Simulation summary

Ge3Si3N8 [Pm]; PBEsol; calculated band gap 3.04 eV
Zr-Cu-Sn compound Zr5CuSn3 [#193]; PBEsol; calculated band gap 0.00 eV
cubic SZO [#221]; PBEsol; calculated band gap 3.21 eV
rutile GeO2 [P42/mnm], -1.5% uniaxial strain along [001]; GLLB-SC; calculated band gap 3.39 eV [measured: unstrained GeO2 (rutile, P42/mnm): band gap 4.68 eV (10 K, optical absorption)]
C3N3Ta5V [#44]; PBEsol; calculated band gap 0.00 eV
SSeSn, 2D sheet, +1.6% biaxial strain in its plane; HSE06; calculated band gap 1.83 eV
ordered PbZr0.5Hf0.5O3 [#99]; r2SCAN; calculated band gap 2.65 eV
ordered Ge0.5Si2.5N4 [#82], +2.25% biaxial strain in the (100) plane; HSE06@PBE; calculated band gap 4.80 eV